r2SCAN gives Sc5Rh4Ag (P4/mmm) a volume of 17.2 Å³ per atom. r2SCAN predicts that triclinic holmium zirconium oxide Ho₄Zr₃O₁₂ (P1̄) has a volume of 13.1 Å³ per atom. r2SCAN predicts that rhombohedral KIO₃ (R3c) has a volume of 17.8 Å³ per atom. In experiments on KIO3 (P1), the volume is 17.76 Å³/atom (diffraction). r2SCAN gives orthorhombic LaIrGeSi (Cmcm) a volume of 20.1 Å³ per atom. r2SCAN+rVV10 predicts that rhombohedral BaAcAsTe (R3m) has a volume of 37.8 Å³ per atom. r2SCAN predicts that Mg14ZnSn (P-6m2) has a volume of 21.9 Å³ per atom. r2SCAN gives cubic Nb-Fe-Pt compound NbFe₄Pt (F4̄3m) a volume of 13.1 Å³ per atom. r2SCAN+U+rVV10 predicts that rhombohedral cadmium vanadium chloride Cd₃VCl₈ (R3̄m) has a volume of 24.0 Å³ per atom. r2SCAN predicts that orthorhombic Ag-Zn-In compound Ag₄Zn₃In (Immm) has a volume of 16.8 Å³ per atom. r2SCAN predicts that monoclinic strontium cerium protactinium nitride Sr₂CePaN₄ (P2/m) has a volume of 17.2 Å³ per atom. r2SCAN gives trigonal molybdenum gallium germanide MoGaGe (P3₂12) a volume of 15.0 Å³ per atom. r2SCAN predicts that tetragonal Zr-Pt-In compound Zr₂PtIn (P4/mmm) has a volume of 20.1 Å³ per atom.